{"compound": "MgSiF6", "space_group": "Fm-3m, #225", "method": "DFT-HSE06", "formation energy [eV/atom]": -3.50}
{"compound": "NbMoPd", "space_group": "P4/nmm, #129", "method": "PET-OMAD-S (machine-learned potential)", "bulk modulus [GPa]": 214}
{"compound": "AgTeF6", "space_group": "Fm-3m, #225", "method": "PET-MAD-S 1.6 (machine-learned potential)", "lowest optical phonon at the zone centre (negative if imaginary) [cm⁻¹]": 35.45}
{"compound": "SrZrPb2O7", "space_group": "C2, #5", "method": "optB88-vdW", "remark": "doubtful: it includes the strain energy of another functional's geometry", "formation energy [eV/atom]": -2.09}
{"compound": "Mg3Zn2O5", "space_group": "C2/m, #12", "method": "MS0", "formation energy [eV/atom]": -2.30}
{"compound": "Al3B2As5", "space_group": "Imm2", "system": "-3% biaxial strain in the (100) plane", "method": "DFT-PBEsol", "lowest optical phonon at the zone centre (negative if imaginary) [cm⁻¹]": 66.49}
{"compound": "MgCdTe2", "space_group": "P-4m2, #115", "system": "+2.4% equibiaxial strain in (001)", "method": "r2SCANh", "theoretical smallest direct gap [eV]": 2.354, "energy relative to the unstrained cell [meV/atom]": 4.503, "mean in-plane stress, positive in tension [GPa]": 0.889}
{"compound": "2H-TaS2", "space_group": "P63/mmc", "system": "-1.5% uniaxial strain along [11-20]", "method": "r2SCAN+D3(BJ)", "volume [Å³/atom]": 19.1, "measured": "unstrained TaS2 (P63/mmc): volume = 19.18 Å³/atom (diffraction)"}
{"compound": "TaNb2Au6", "space_group": "R-3m", "method": "DFT-HSE06", "theoretical band gap [eV]": 0.00}
{"compound": "rock-salt HgSe", "method": "TASK", "density of states within about 0.4 eV of the Fermi level [states/eV per atom]": 0.452}
{"compound": "Pb2MgSnTe4", "space_group": "P2/m, #10", "method": "DFT-r2SCAN", "mean distance from the Te site to its 6 nearest neighbours [Å]": 3.182}
{"compound": "KZn2BSe3Cl2", "space_group": "R32, #155", "method": "DFT-PBEsol", "mean electron effective mass [m_e]": 1.49}